DFT results

In the lab, Mg3Ru2 (P4132) shows a volume of 16.68 Å³/atom (293 K, diffraction). Mg$_{3}$Ru$_{2}$ [P4$_{1}$32, no. 213] was studied in DFT (PBE), where its mean atomic volume equals 16.8 Å3/atom. A freestanding sheet of HfPtS$_{4}$ [P2/m, no. 10] (2 ML) was studied in hybrid DFT (HSE06) (remark: doubtful: the cells may differ in a second way, such as a distortion that only some of them made, so their differences needn't come from the stated change), where its calculated min. direct gap equals 2.057 eV. In the lab, SiC (51-layer polytype, R3m) shows a volume of 10.34 Å³/atom (diffraction). Within DFT (PBEsol), silicon carbide (SiC) [Cm, no. 8] is found to have a mean atomic volume of 10.8 Å3/atom. A freestanding sheet of ordered W$_{0.5}$Mo$_{0.5}$Te$_{2}$ [Pmma, no. 51] (1 monolayer) was studied in vdW-DF, where its ionization potential equals 4.83 eV. Within PBE+rVV10L, ordered TiS$_{1.5}$Se$_{0.5}$ [Cm, no. 8] (remark: doubtful) is found to have an average DOS within approximately ±0.2 eV of the Fermi level of 0.311 states/eV per atom. Within DFT (LDA), a (11-20)-oriented CuPt-ordered In$_{0.5}$Ga$_{0.5}$Sb surface [R3m, no. 160] (6.6 Å thick) is found to have a WF of 4.83 eV. A neutral Zr vacancy in Zr3Ti2Si3 [P63/mcm] (32-atom cell) was studied in DFT (r2SCAN), where its mean outward relaxation of the nearest neighbours around the defect equals -0.008 angstrom and its displacement d$_{max}$ of the most displaced host atom equals 0.051 angstrom. Cu$_{2}$PdZr [P4/mmm, no. 123] was studied in DFT (PBEsol), where its mean atomic volume equals 14.7 Å3/atom. a (110)-oriented N$_{3}$Ti$_{2}$V surface [I4/mmm, no. 139] (8.3 Å thick) was studied in DFT (r2SCAN), where its γ$_{surf}$ equals 1.37 J/m^2. A freestanding sheet of CGe$_{10}$P$_{12}$Si was studied in PW91 (remark: doubtful: it includes the strain energy of another functional's geometry), where its formation energy equals 0.05 eV/atom. a (001)-oriented NiRuSi$_{2}$ surface [P2$_{1}$, no. 4] (13.7 Å thick) was studied in DFT (PBEsol), where its average nearest-neighbor distance ⟨d$_{NN}$⟩ equals 2.357 angstrom, its slab thickness between the outermost nuclei equals 12.10 angstrom and its min. internuclear distance equals 2.326 angstrom. A neutral W vacancy in WTeO6 [R-3] (under +1% of biaxial strain in the (0001) plane (on the ordered crystal's own axes), 32-atom cell) was studied in DFT (LDA), where its total spin magnetic moment of the cell equals 6 μB and its maximum local spin moment equals 0.758 μB.